Sn2Ir [Fm-3m]
functional: HSE06
volume: 21 Å³ per atom
experiment: volume 21.22 Å³/atom (diffraction)

beta-Cs2SO4
functional: r2SCAN
volume: 20 Å³ per atom
experiment: volume 20.13 Å³/atom (diffraction)

Cr2CoO4 spinel
functional: r²SCAN+U
volume: 10 Å³ per atom
experiment: volume 10.34 Å³/atom (diffraction)

Li2O [Fm-3m]
functional: MS2
volume: 8 Å³ per atom
experiment: volume 8.22 Å³/atom (diffraction)

rhombohedral Sb [R-3m]
functional: HSE06+D3
volume: 29 Å³ per atom
experiment: volume 30.14 Å³/atom (diffraction)

O3-CoLiO2
functional: vdW-DF2
volume: 9 Å³ per atom
experiment: volume 8.06 Å³/atom (diffraction)

B33 NiZr [Cmcm]
functional: revPBE+D3
volume: 16 Å³ per atom
experiment: volume 16.65 Å³/atom (diffraction)

Nd10OSe14 [I4_1/acd]
functional: PBE+D3
volume: 25 Å³ per atom
experiment: volume 25.10 Å³/atom (293 K, diffraction)

fluorite CdF2 [Fm-3m]
functional: PET-OMATPES (a learned potential that was trained on r²SCAN), at its own relaxed structure and not DFT's
volume: 13 Å³ per atom
experiment: volume 13.03 Å³/atom (diffraction)

MnCu6La4S10 [P-1]
functional: PBE+D3
remark: D3 may have made this false
volume: 19 Å³ per atom
experiment: volume 19.36 Å³/atom (diffraction)

Ca2Ge [Pnma]
functional: r2SCAN
volume: 28 Å³ per atom
experiment: Ca2Ge (P63mc): volume 31.39 Å³/atom (diffraction)

IrAs3 [Im-3]
functional: revPBE
volume: 20 Å³ per atom
experiment: volume 18.97 Å³/atom (diffraction)

YCu2 [Imma]
functional: vdW-DF3-opt2
volume: 18 Å³ per atom
experiment: volume 18.07 Å³/atom (diffraction)

L12 Pd3Fe
functional: B3LYP
volume: 15 Å³ per atom

spinel CuRh2S4 [Fd-3m]
functional: rVV10
volume: 18 Å³ per atom
experiment: volume 16.76 Å³/atom (diffraction)

InZrPd2 [Fm-3m]
functional: SCAN
volume: 18 Å³ per atom

α-Hf
functional: r²SCAN+rVV10
volume: 22 Å³ per atom
experiment: volume 22.35 Å³/atom (diffraction)

hexagonal GaInO3
functional: r²SCAN+D3
volume: 11 Å³ per atom
experiment: volume 11.42 Å³/atom (diffraction)

Ba2B10O17 [P-1]
functional: optB86b-vdW
volume: 11 Å³ per atom
experiment: volume 10.64 Å³/atom (296 K, diffraction)

spinel In2CdS4
functional: PBE
volume: 24 Å³ per atom
experiment: volume 22.48 Å³/atom (diffraction)

B2 AlRh [Pm-3m]
functional: LAK
volume: 14 Å³ per atom

C14 Laves phase Fe2Nb
functional: HSEsol
volume: 14 Å³ per atom

h-MnYO3 [P6_3cm]
functional: revTPSS
volume: 12 Å³ per atom
experiment: volume 12.41 Å³/atom (293 K, diffraction)

RhLa [Cmcm]
functional: MS2
volume: 23 Å³ per atom

monoclinic NbInO4
functional: LAK
volume: 12 Å³ per atom
experiment: volume 11.96 Å³/atom (diffraction)

Bi4GeTe7 [P-3m1]
functional: r2SCAN
volume: 35 Å³ per atom

NiPS3 [C2/m]
functional: r2SCAN
volume: 19 Å³ per atom

YNiC2 [Amm2]
functional: BLYP
volume: 13 Å³ per atom

CrC6O6 [Pnma]
functional: r²SCAN+rVV10
volume: 14 Å³ per atom
experiment: volume 15.90 Å³/atom (diffraction)

berthierite (FeSb2S4) [Pnma]
functional: MS2
volume: 20 Å³ per atom
experiment: volume 21.77 Å³/atom (diffraction)

Rb3Nb2AsSe11 [Cc]
functional: rVV10
volume: 30 Å³ per atom
experiment: volume 29.12 Å³/atom (diffraction)

D022 Al3V
functional: PET-OMATPES (a learned potential that was trained on r²SCAN), at its own relaxed structure and not DFT's
volume: 14 Å³ per atom